Simulation summary

According to r²SCAN, tetragonal CsSrBi in P4/nmm (at 1 GPa) has a theoretical Eg (direct) of 1.415 eV.
According to DD-r2SCANH, hexagonal FeN3O3Br in P6_3mc (at 3 GPa) has a theoretical Eg (direct) of 3.467 eV.
At the HSE level, Ag3AsS4 in Pmn21 (+2% biaxial strain in the (100) plane, other dimensions held) shows a theoretical Eg (direct) of 1.635 eV, a hole conductivity effective mass (directional harmonic mean) of 0.936 mₑ, a strain energy of 6.151 meV per atom and an average in-plane normal stress (+ tensile, − compressive) of 2.095 GPa.
At the HSE06+D3 level, triclinic C10H12N4O5Te in P1 shows a theoretical Eg (direct) of 3.857 eV and a hole conductivity effective mass (directional harmonic mean) of 4.521 mₑ.
At the B3LYP+SOC level, orthorhombic TlInCdGeTe4 in I222 shows a theoretical Eg (direct) of 0.902 eV.
According to GGA-PBEsol, triclinic silicon dioxide in P1 (under uniaxial strain of +2% in the [100] direction, other dimensions fixed) (remark: doubtful: it relaxed to a cell whose proportions differ from the given one's by over 8%) has a theoretical Eg (direct) of 5.687 eV. In experiments on unstrained SiO2 (P42/mnm), the optical gap is 8.75 eV (single crystal, 290 K, optical absorption threshold).
According to r²SCAN, rhombohedral AgBC4PN3 in R3m (+1.2% [11-20] uniaxial strain) has a theoretical Eg (direct) of 4.155 eV.
According to r²SCAN, orthorhombic Sc3SbIn2F14 in Imm2 (at 15 GPa) has a theoretical Eg (direct) of 3.709 eV.
At the HSE level, cubic zinc(II) selenide shows a theoretical Eg (direct) of 2.348 eV. Experimentally, ZnSe (F-43m) has a band gap of 2.6 eV (300 K).
According to HSE, Cu2HfSSe2 in C2/m has a theoretical Eg (direct) of 1.617 eV and a median of the optical transition energies of 5.177 eV.
According to HSE06@PBE, ferruccite (NaBF4) in Cmcm (+2.4% uniaxial strain along [001], other dimensions held) has a theoretical Eg (direct) of 10.47 eV.
At the rev-vdW-DF2 level, C8H6Cl2N2 in Pca21 shows a theoretical Eg (direct) of 3.139 eV. As measured, it has an optical gap of 3.8 eV (single crystal, along b, 294 K, polarized transmittance).